Computed values

compound & space group & system & theory & remark & result & experiment \\
\hline
cotunnite-type barium dihydride & - & - & PET-MAD (a learned potential that was trained on r²SCAN), at its own relaxed structure and not DFT's & - & formation energy per atom -0.66 eV atom⁻¹ & formation enthalpy -178.7 kJ/mol, or -0.6174 eV/atom (298 K, standard enthalpy quoted from the National Bureau of Standards tables) \\
SrBi2Nb2O9 & Cmc21 & - & r²SCAN0 & - & computed bandgap energy 4.71 eV & band gap 3.43 eV (orthorhombic) \\
rocksalt europium monosulfide & Fm-3m & r2SCAN+rVV10 optimized structure & hybrid DFT (HSE06) & - & computed bandgap energy 0.32 eV & optical gap 1.64 eV (298 K, absorption edge, optical absorption) \\
BaV2O5(SeO3) & Pnma & - & DFT (PBEsol) & - & atomic volume 13.9 Å^3/atom & volume 14.02 Å³/atom (296 K, diffraction) \\
YbCd6 & I23 & - & BLYP & - & lattice constant a 16.327 Å & a = 15.638 Å (diffraction) \\
CdMoTeO6 & P-421m & - & optB88-vdW & - & atomic volume 14.3 Å^3/atom & volume 14.07 Å³/atom (293 K, diffraction) \\
AgTe & Pnma & - & DFT (PBE) & - & lattice constant a 20.195 Å; length of lattice vector b 8.970 Å; lattice constant c 4.827 Å & a = 20.1, b = 8.882, c = 4.614 Å (diffraction, on the paper's own axes) \\
aluminium bromide & P21/c & - & vdW-DF-cx & - & lattice constant a 7.446 Å; length of lattice vector b 7.052 Å; lattice constant c 10.199 Å; unit-cell angle β 96.56 degrees & - \\
GGG (GGG) & - & - & vdW-DF3-opt2 & - & atomic volume 12.0 Å^3/atom & volume 11.87 Å³/atom (diffraction) \\
marcasite-type ruthenium diarsenide & Pnnm & - & revTPSS & - & formation energy per atom -0.40 eV atom⁻¹ & - \\
wurtzite GaN & P63mc & on the r2SCAN structure & LC-ωPBE & - & computed bandgap energy 8.49 eV & band gap 3.4 eV (bulk) \\
stannite-type copper cadmium tin selenide & - & - & optB86b-vdW & - & formation energy per atom -0.33 eV atom⁻¹ & - \\
C14 ScFe2 & P63/mmc & - & DFT-LDA & - & formation energy per atom -0.24 eV atom⁻¹ & - \\
γ-copper monobromide & F-43m & - & rVV10 & - & effective isotropic shear modulus μ 9.80 GPa; polycrystalline elastic modulus E 27.5 GPa; isotropic transverse contraction ratio 0.401; elastic stiffness c11 53.5 GPa; elastic stiffness c12 42.9 GPa; elastic stiffness c13 42.9 GPa & C11 43.5 GPa, C12 34.9 GPa \\
cadmium dichloride & R-3m & - & r²SCAN0 & - & computed Eg^dir 6.27 eV & band gap 6.4 eV (single crystal, near-normal-incidence reflectance) \\
BeTe & F-43m & - & r²SCAN, corrected for spin-orbit coupling & - & formation energy per atom -0.45 eV atom⁻¹ & - \\
strontium iron arsenide & I4/mmm & - & RPBE & - & lattice constant a 4.006 Å; lattice constant c 12.413 Å & a = 3.929, c = 12.317 Å \\
Sr2CuO2Br2 & I4/mmm & - & r²SCAN+rVV10 & - & formation energy per atom -2.23 eV atom⁻¹ & - \\
eta-TiNi3 & - & - & MS2 & - & lattice constant a 5.043 Å; lattice constant c 8.219 Å & a = 5.11, c = 8.3 Å (η, hexagonal) \\
orthorhombic perovskite barium zirconium trisulfide & - & - & PBE+D3 & - & lattice constant a 7.082 Å; length of lattice vector b 9.945 Å; lattice constant c 6.956 Å & a = 7.076, b = 9.991, c = 7.027 Å (single crystal, 296 K, single-crystal X-ray diffraction, on the paper's own axes) \\
NaInSe2 & R-3m & - & PBE+D3 & - & lattice constant a 3.981 Å; lattice constant c 20.647 Å & a = 3.972, c = 20.89 Å (powder, X-ray diffraction) \\
cotunnite-type tin dichloride & - & r2SCAN+rVV10 optimized structure & PBE0 & - & computed Eg^dir 4.86 eV & band gap 3.9 eV (300 K, diffuse reflectance) \\
alpha-aluminium oxide & R-3c & - & MS2 & - & effective isotropic shear modulus μ 163 GPa; polycrystalline elastic modulus E 404 GPa; isotropic transverse contraction ratio 0.237; elastic stiffness c11 497 GPa; elastic stiffness c12 165 GPa; elastic stiffness c13 121 GPa & shear modulus 163 GPa (trigonal, polycrystal, 293 K), Young's modulus 400 GPa (corundum, ceramic, sintered), Poisson's ratio 0.235 (isotropic average of measured elastic constants), C11 497 GPa (trigonal, single crystal, 298 K, adiabatic), C12 163 GPa (corundum, single crystal, adiabatic), C13 116 GPa (trigonal (rhombohedral), single crystal) \\
Ba3ZnSb2O9 & P63/mmc & - & HSEsol & of the electrons alone, at long wavelengths & index of refraction 1.95; refractive index anisotropy (Δn) 0.0289 & - \\